Computed values

We ran optB86b-vdW on Pb₄ZnCuO₆ (C2/m) (remark: doubtful: it includes the strain energy of another functional's geometry) and found that its formation energy is -1.09 eV/atom. When unstrained ScTe (P63/mmc) is measured, the volume is 24.71 Å³/atom (293 K, diffraction). We ran DFT-r2SCAN on ScTe (P6₃/mmc) (ε_biax = +1.6% in the (0001) plane) and found that its volume is 25.8 Å³/atom. In the lab, YCd (Pm-3m) shows a volume of 25.72 Å³/atom (diffraction). We ran DFT-r2SCAN on YCd (R3̄m) and found that its volume is 26.1 Å³/atom. We ran MACE-MPA-0 (machine-learned potential) on CsKAuSb (Ama2) and found that its shear modulus (Hill average) is 6.47 GPa, its Young's modulus (Hill average) is 17.16 GPa, its highest zone-centre vibration of the computed cell is 170.5 cm⁻¹, its Poisson's ratio (Hill average) is 0.326, its longitudinal speed of sound in a polycrystal is 2.203 km/s and its transverse speed of sound in a polycrystal is 1.120 km/s. When Ca₂MgAsSb (Cmc2₁) (at 2 GPa) is calculated with DFT-r2SCAN (remark: without LO-TO splitting), the highest zone-center phonon is 295 cm-1. When Mg₃Pd₂CuGa₃ (P6̄2m) is calculated with PET-OMat-S (machine-learned potential), the shear modulus (Hill average) is 35.68 GPa, the Young's modulus (Hill average) is 93.20 GPa, the elastic constant C11 is 141.5 GPa, the elastic constant C12 is 59.46 GPa, the elastic constant C13 is 65.52 GPa and the elastic constant C33 is 83.07 GPa. We ran HSE06+D3(BJ) on Bi₂Te₅ (C2/m) and found that its calculated band gap is 0.00 eV. When PdAuAgIn₂ (P3m1) is calculated with DFT-r2SCAN (remark: without LO-TO splitting), the highest zone-center phonon is 171 cm-1. We ran DFT-r2SCAN on InAl₃BiAs₃ (Pm) and found that its electron effective mass is 0.09 m_e. When Ca₂FeCo₃Si₂P₂ (C2) is calculated with DFT-PBEsol, the bulk modulus is 129 GPa. When MgAs₂O₆ (P3̄1m) is calculated with DFT (LDA), the formation energy is -1.84 eV/atom. We ran DFT-HSE06 on η-AuSn₄ (Ccce) (ε_biax = -0.8% in the (010) plane) and found that its density of states within about 0.2 eV of the Fermi level is 0.374 states/eV per atom, its energy relative to the unstrained cell is 0.589 meV/atom and its mean in-plane stress, positive in tension is -0.478 GPa.